Computed values

Crystal, Space group, System, Method, Remark, Result, experiment
Tl2Mg12Zn12Te13Se13, P1, (101) surface, DFT-r2SCAN, may be polar, surface energy 0.5 J/m2, -
BeAl2O4, Pnma, -, DD-RSH-CAM, -, computed band gap 10.4 eV, "band gap = 9.0 eV (single crystal, 300 K, estimate from VUV reflection and luminescence excitation spectra)"
HgMo₃Te₃, P6₃/m, -, DFT-r2SCAN, -, shear modulus 10 GPa; Young's modulus 25 GPa, -
TaOI₂, C2/m, -, rev-vdW-DF2, -, density 6.93 g/cm³; energy above competing phases -16 meV/atom, -
Ti₈NiPt₈Ge₈, F4̄3m, -, DFT-r2SCAN, -, formation energy -0.9 eV/atom, -
Pd₅Pb₃, P2/c, (301̄)-oriented surface, DFT-r2SCAN, -, surface energy 0.8 J/m2, -
TiTa2Bi, P4/nmm, -, DFT-r2SCAN, -, density 12.06 g/cm³; energy above competing phases 45 meV/atom; cohesive energy 5.80 eV/atom; states at Fermi level 0.95 per eV per atom, -
AgCdGaTe₃, Cm, (112)-oriented surface, DFT-r2SCAN, -, surface energy 0.3 J/m2, -
TiO2, C2/m, -, r²SCANh, -, formation energy -3.3 eV/atom, TiO2 (phase not stated): formation enthalpy = -944.7 kJ/mol (298 K)
CsNdTe2, R-3m, -, DFT-r2SCAN, -, shear modulus 16 GPa; Young's modulus 40 GPa, -
Ca₈Sb₄H₂IBr, I422, -, DFT-r2SCAN, -, volume 32 Å³/atom, -
In₃GaS₆, I4₁/amd, -, DFT-r2SCAN, -, computed band gap 1.4 eV, -